First-principles data

crystal	symmetry	measured	functional	remark	computed E_g [eV]
HoErCF2	P3m1	-	HSE06 hybrid DFT	4f levels left out	1.95
ThReI	R-3m	-	r2SCAN+rVV10	-	0.00
Sr2BiFeO6	I4/m	-	HSE06 hybrid DFT	-	1.83
Li3CuH4	Pmn21	-	HSE06 hybrid DFT	-	3.25
NbW6Mo	P4/mmm	-	r2SCAN meta-GGA	-	0.00
KAuH2F8	C2/m	-	HSE06 hybrid DFT	-	4.38
AgCrTiS4	Cm	-	r2SCAN meta-GGA	-	0.51
HfTiAs2Te2	Imm2	-	HSE06 hybrid DFT	-	0.00
CeHCl2	P63/mmc	-	HSE06 hybrid DFT	-	4.27
Al2GeO	I-42d	-	HSE06 hybrid DFT	-	0.00
K2LiInBi2	Ibam	-	HSE06 hybrid DFT	-	0.66
Ni3TeO6	R-3	Ni3TeO6 (R3): optical gap 2.6 eV (roughly, the onset of strong interband transitions, at 4.2 and 300 K, from optical transmittance, on a single crystal)	HSE06 hybrid DFT	-	3.77
Gd4N2S3	C2/m	-	HSE06 hybrid DFT	-	2.22
mercurous chloride	I4/mmm	band gap 3.5 eV	HSE06 hybrid DFT	-	3.31
Pr2MoTe4O14	P-1	-	HSE06 hybrid DFT	4f levels left out	4.43
Sr2RhIr3As4	P-4m2	-	HSE06 hybrid DFT	-	0.00